ordered Ta0.75Nb0.25C [Pm-3m], (001) biaxial strain, ε = +2.4% | DFT (PBE) | lowest optical phonon at the zone centre (negative if imaginary): 130.2 cm⁻¹
intermetallic Pd3Au3Sn2 [R-3m] | PET-OMat-S (machine-learned potential) | lowest optical phonon at the zone centre (negative if imaginary): 26.87 cm⁻¹
hafnium zirconium selenide (Hf2ZrSe6) [P-31m], at 1.5 gigapascals | PBE+D3(BJ) | lowest optical phonon at the zone centre (negative if imaginary): 61.98 cm⁻¹
magnesium cadmium zinc selenide (MgCdZn2Se4) [Pm] | DFT (PBEsol) | lowest optical phonon at the zone centre (negative if imaginary): 37.36 cm⁻¹
ordered Ga0.5Sc0.5N [P3m1], in the GaAlN2 lattice | MACE-MPA-0 (machine-learned potential) | lowest optical phonon at the zone centre (negative if imaginary): 107.5 cm⁻¹
intermetallic Pt3Cd3Al2 [Pmm2] | PET-OMAD-S (machine-learned potential) | lowest optical phonon at the zone centre (negative if imaginary): 39.91 cm⁻¹
B2NP [P-6m2] | rev-vdW-DF2 | lowest optical phonon at the zone centre (negative if imaginary): -209.7 cm⁻¹
tin lead oxide (SnPbO2) [P4mm], (001) biaxial strain, ε = -3% | r²SCAN+rVV10 | lowest optical phonon at the zone centre (negative if imaginary): 105.4 cm⁻¹
GeSi2N4 [Imma], (001) biaxial strain, ε = +0.8% | GFN1-xTB (tight binding) | lowest optical phonon at the zone centre (negative if imaginary): 105.5 cm⁻¹
Al2Ga2PAs3 [Pm] | DFT (PBEsol) | lowest optical phonon at the zone centre (negative if imaginary): 76.43 cm⁻¹
intermetallic TiTaRu2 [Fm-3m] | DFT (r2SCAN) | lowest optical phonon at the zone centre (negative if imaginary): 165.5 cm⁻¹
CdZnSSe [P3m1], (0001) biaxial strain, ε = -0.5% | DFT (PBE) | lowest optical phonon at the zone centre (negative if imaginary): 45.41 cm⁻¹
NaCl-type MgSe, ε_[110] = +1.5%, uniaxial | DFT (PBE) | lowest optical phonon at the zone centre (negative if imaginary): 160.3 cm⁻¹ | mean electronic relative permittivity: 6.631 | long-wavelength refractive index (mean over directions): 2.575; vs experimental value: unstrained MgSe (rock salt, Fm-3m): electronic permittivity 5.9, refractive index 2.44 (at 589 nm)
GeSi2 [Imma], at 4.5 gigapascals | Tersoff (force field) | lowest optical phonon at the zone centre (negative if imaginary): 159.5 cm⁻¹
fluorite-type NiSi2, (001) biaxial strain, ε = +3% | PET-MAD-S 1.6 (machine-learned potential) | lowest optical phonon at the zone centre (negative if imaginary): 278.6 cm⁻¹
4H-SiC [P63mc], ε_biax = +2.4% in the (0001) plane, all other strains zero | DFT (PBE) | lowest optical phonon at the zone centre (negative if imaginary): 190.4 cm⁻¹ | mean electronic relative permittivity: 7.265; vs experimental value: unstrained SiC (4-layer polytype, P63mc): electronic permittivity 6.78 (along c, fit to measured refractive indices)